First-principles data

Q: What does GGA-PBE give for cubic Cr4AlCuS8 (F-43m) (biaxially strained by -0.75% in the (001) plane)?
A: The volume per atom is 17.5 Å³/atom.

Task: estimate the r²SCAN result for monoclinic BiScO3 (Cc) (biaxially strained by -3.6% in the (100) plane).
Answer: volume per atom 13.1 Å³/atom
In the lab, unstrained BiScO3 (C2) shows a volume of 13.73 Å³/atom (diffraction).

Q: What does PET-MAD-S 1.6 (machine-learned potential) give for monoclinic Pt2MoW (Pm)?
A: The volume per atom is 15.3 Å³/atom.

Q: What does GGA-PBE give for orthorhombic Tl4NiLu (Cmcm)?
A: The volume per atom is 25.5 Å³/atom.

Q: What does LDA give for Zr4AlN3 (P63/mmc) (at 2.5 GPa)?
A: The volume per atom is 13.6 Å³/atom.

Task: estimate the MACE-MPA-0+D3(BJ) (machine-learned potential) result for orthorhombic Sb2SSeI2 (Pmn21) (+2.4% strain applied along the [010] axis).
Answer: volume per atom 31.4 Å³/atom

Q: What does LDA give for NaCl-type SnTe?
A: The volume per atom is 30.1 Å³/atom.
As measured, SnTe (Fm-3m) has a volume of 31.11 Å³/atom (diffraction).

Q: What does LDA give for corundum-type Ga2O3 (-1% strain applied along the [0001] axis)?
A: The volume per atom is 9.5 Å³/atom.
When unstrained Ga2O3 (C2/m) is measured, the volume is 10.44 Å³/atom (273 K, diffraction).